DFT results

WRu2Ni in P4/mmm was studied in r²SCAN+rVV10, where its ΔEf equals -0.03 eV/atom.

Within HSE, YZrPtPd in F-43m is found to have a ΔEf of -0.97 eV/atom.

Within r²SCAN, CaMg5Sb4 in P-3m1, trigonal is found to have a ΔEf of -0.68 eV/atom.

Within r²SCAN, CuTiF6 in Fm-3m, cubic is found to have a ΔEf of -2.94 eV/atom.

Sr2ScRuO6 in Fm-3m was studied in rMS-RPBEl (remark: not the ground state), where its ΔEf equals -2.34 eV/atom.

Within GGA-PBEsol, ZrTaMoSi6 in P2 is found to have a ΔEf of -0.59 eV/atom.

Ba2LaZrO6 in C2/m was studied in optB88-vdW (remark: doubtful: it includes the strain energy of another functional's geometry), where its ΔEf equals -3.45 eV/atom.

Within GGA-PBEsol, Mo7Ir in I4/mmm, tetragonal is found to have a ΔEf of 0.05 eV/atom.

Within HSE, FrPtO2 in Cmcm, orthorhombic is found to have a ΔEf of -0.82 eV/atom.

Ca8N4Se in F-43m, cubic was studied in PET-OMat-S (machine-learned potential), where its ΔEf equals -0.93 eV/atom.

Within r²SCAN, GaAl2BSb4 in R3m, rhombohedral is found to have a ΔEf of 0.02 eV/atom.

Ga4AlBAs6 in P3m1 was studied in PET-MAD-S 1.6 (machine-learned potential), where its ΔEf equals -0.31 eV/atom.

Sr2PdPtCd6 in Amm2, orthorhombic was studied in PET-OMAD-S (machine-learned potential), where its ΔEf equals -0.38 eV/atom.

Within HSE, TaWMo2 in C2/m, monoclinic is found to have a ΔEf of -0.09 eV/atom.

Within LDA, Cd3S2Te in P6_3mc, hexagonal (remark: doubtful: it includes the strain energy of another functional's geometry) is found to have a ΔEf of -0.52 eV/atom.

Ta2GaC MAX phase in P6_3/mmc, hexagonal was studied in r²SCAN, where its ΔEf equals -0.60 eV/atom.

Within PET-MAD-S 1.6 (machine-learned potential), LuScN2 in R3m, rhombohedral is found to have a ΔEf of -2.17 eV/atom.

NbW3MoC5 in P3m1, trigonal was studied in HSE (remark: doubtful: it includes the strain energy of another functional's geometry), where its ΔEf equals -0.20 eV/atom.

IrNiSn4 in R-3m, rhombohedral was studied in r²SCAN+rVV10, where its ΔEf equals -0.24 eV/atom.

Within LDA, Hf2ZrSe4Te2 in P3m1, trigonal (remark: doubtful: it includes the strain energy of another functional's geometry) is found to have a ΔEf of -1.15 eV/atom.

Measurements on La2Zr2O7 (Fd-3m) find a formation enthalpy of -4102 kJ/mol (powder, 298 K, high-temperature oxide melt drop solution calorimetry). Within GGA-PBEsol, La2Zr2O7 pyrochlore is found to have a ΔEf of -3.57 eV/atom.

Within r²SCAN+D3(BJ), W3MoS5Se3 in P3m1, trigonal is found to have a ΔEf of -0.86 eV/atom.

Within GGA-PBEsol, MgYRh4 in F-43m, cubic is found to have a ΔEf of -0.51 eV/atom.

Ca4Ni in Pm-3m, cubic was studied in PET-OMat-S (machine-learned potential), where its ΔEf equals -0.05 eV/atom.